DFT results

Task: estimate the PBE+D3(BJ) result for SbScSe2Te (space group R3m).
Answer: formation energy -0.81 eV per atom

Task: estimate the revPBE result for Ba4Ti2PtO10 (space group Cmce) (remark: doubtful: it includes the strain energy of another functional's geometry).
Answer: formation energy -2.61 eV per atom

Task: estimate the LDA result for Mg2GeSiN4 (space group Pc).
Answer: formation energy -1.33 eV per atom

Task: estimate the optB86b-vdW result for Hf4CN3 (space group Pm-3m).
Answer: formation energy -1.80 eV per atom

In experiments on MgSe (Fm-3m), the formation enthalpy is -272 kJ/mol (NaCl type (B1), 298 K).
Q: What does LDA give for rocksalt MgSe (space group Fm-3m)?
A: The formation energy is -1.30 eV per atom.

Task: estimate the GGA-PBEsol result for PdAsBr (space group P2_12_12_1) (remark: doubtful: it includes the strain energy of another functional's geometry).
Answer: formation energy -0.19 eV per atom

Q: What does MACE-MPA-0 (machine-learned potential) give for ZnGeSn2O6 (space group R3)?
A: The formation energy is -1.51 eV per atom.

Measurements on SiO2 (P3121) find a formation enthalpy of -910.9 kJ/mol (298 K, Kubaschewski thermochemical tables).
Task: estimate the SevenNet-l3i5+D3(BJ) (machine-learned potential) result for α-quartz SiO2.
Answer: formation energy -2.82 eV per atom

Task: estimate the MACE-MPA-0+D3(BJ) (machine-learned potential) result for ordered BaTe0.75Se0.25 (space group Pm-3m).
Answer: formation energy -1.83 eV per atom

Q: What does rev-vdW-DF2 give for W3S4Se2 (space group Cm)?
A: The formation energy is -0.82 eV per atom.

Q: What does LDA give for ordered TiGa0.5Al0.5 (space group Pmmm) (remark: doubtful: it includes the strain energy of another functional's geometry)?
A: The formation energy is -0.46 eV per atom.

Task: estimate the GGA-PBEsol result for TaSiC2 (space group P3m1).
Answer: formation energy 0.01 eV per atom

Task: estimate the MACE-MPA-0 (machine-learned potential) result for Ti2GaSeS2 (space group C2).
Answer: formation energy -0.79 eV per atom

Task: estimate the PET-OMat-S (machine-learned potential) result for a two-dimensional structure of WMo2S3Se3 (space group Cm) (1 layer) (remark: doubtful: it includes the strain energy of another functional's geometry).
Answer: formation energy -0.76 eV per atom

When CdSe (P63mc) is measured, the formation enthalpy is -136.1 kJ/mol (298 K).
Q: What does GGA-PBE give for zinc-blende CdSe (space group F-43m)?
A: The formation energy is -0.62 eV per atom.

Q: What does PET-OMAD-S (machine-learned potential) give for SnSi2Ge3 (space group P3m1)?
A: The formation energy is 0.07 eV per atom.

Q: What does LDA give for a two-dimensional structure of TaSnS2Se2 (space group Pm) (1 layer) (remark: doubtful: it includes the strain energy of another functional's geometry)?
A: The formation energy is -0.62 eV per atom.

Task: estimate the MACE-MPA-0 (machine-learned potential) result for SnSi2GeO8 (space group Pmmm).
Answer: formation energy -2.13 eV per atom

Q: What does PBE+D3(BJ) give for In2AlPAs2 (space group Cm) (remark: doubtful: it includes the strain energy of another functional's geometry)?
A: The formation energy is -0.26 eV per atom.

Q: What does GGA-PBE give for In6PAs3Sb2 (space group P3m1)?
A: The formation energy is -0.02 eV per atom.

Q: What does r²SCAN give for Zr2GeSi3N8 (space group R-3m) (remark: doubtful: it includes the strain energy of another functional's geometry)?
A: The formation energy is -0.89 eV per atom.

Q: What does GGA-PBEsol give for Ba2Ca2TiRuO8 (space group Amm2) (remark: doubtful: it includes the strain energy of another functional's geometry)?
A: The formation energy is -2.60 eV per atom.

Q: What does PET-OMat-S (machine-learned potential) give for SrPdPtAs2 (space group P4/nmm)?
A: The formation energy is -0.80 eV per atom.

Q: What does rVV10 give for SnBiSbTe4 (space group R3m)?
A: The formation energy is -0.21 eV per atom.

Task: estimate the PET-OMAD-S (machine-learned potential) result for a sheet of WMoTe2Se2.
Answer: formation energy -0.38 eV per atom

Q: What does PBE+D3 give for Bi4ZnCdS8 (space group I-4)?
A: The formation energy is -0.49 eV per atom.

Q: What does GGA-PBE give for B2NP (space group R3m) (remark: doubtful: it includes the strain energy of another functional's geometry)?
A: The formation energy is -0.28 eV per atom.

Q: What does GGA-PBE give for MnMoN2 (space group P6_3/mmc) (remark: doubtful: it includes the strain energy of another functional's geometry)?
A: The formation energy is -0.40 eV per atom.

Q: What does optB88-vdW give for a two-dimensional structure of ordered PtS0.5Te0.5 (space group R3m) (1 layer) (remark: doubtful: it includes the strain energy of another functional's geometry)?
A: The formation energy is -0.13 eV per atom.

Task: estimate the WC result for ZrCo6Si4Ge2 (space group P3m1).
Answer: formation energy -0.58 eV per atom

Task: estimate the GGA-PBEsol result for Ti2NbCo9 (space group Cmmm).
Answer: formation energy -0.27 eV per atom

Q: What does GGA-PBEsol give for a two-dimensional structure of Hf3ZrSe7Te?
A: The formation energy is -1.25 eV per atom.